## IrSn2 in Fm-3m
PBEsol results
density of states N(E) averaged over approximately EF ± 0.2 eV: 0.445 states/eV per atom
mean carrier speed at the Fermi energy: 7.433 10⁵ m/s
G_VRH: 36.50 GPa
E_Hill: 100.0 GPa
elastic stiffness coefficient c11: 183.1 GPa
elastic stiffness coefficient c12: 101.4 GPa

## HfZr3N4 in C2/m
WC results
density of states N(E) averaged over approximately EF ± 0.2 eV: 0.324 states/eV per atom

## β-cobalt
r2SCAN results
density of states N(E) averaged over approximately EF ± 0.2 eV: 0.647 states/eV per atom
mean carrier speed at the Fermi energy: 5.380 10⁵ m/s
spin polarization near EF: -61.16 %
max. atomic spin moment ms: 1.893 μ_B
measured: Co (cubic close-packed (fcc), nanocrystalline, Fm-3m): ordered moment = 1.8 μB (film, 21.6 nm, for Co, 300 K, SQUID magnetometry)

## B2 W0.5Mo0.5
r2SCAN results
density of states N(E) averaged over approximately EF ± 0.2 eV: 0.472 states/eV per atom
mean carrier speed at the Fermi energy: 6.458 10⁵ m/s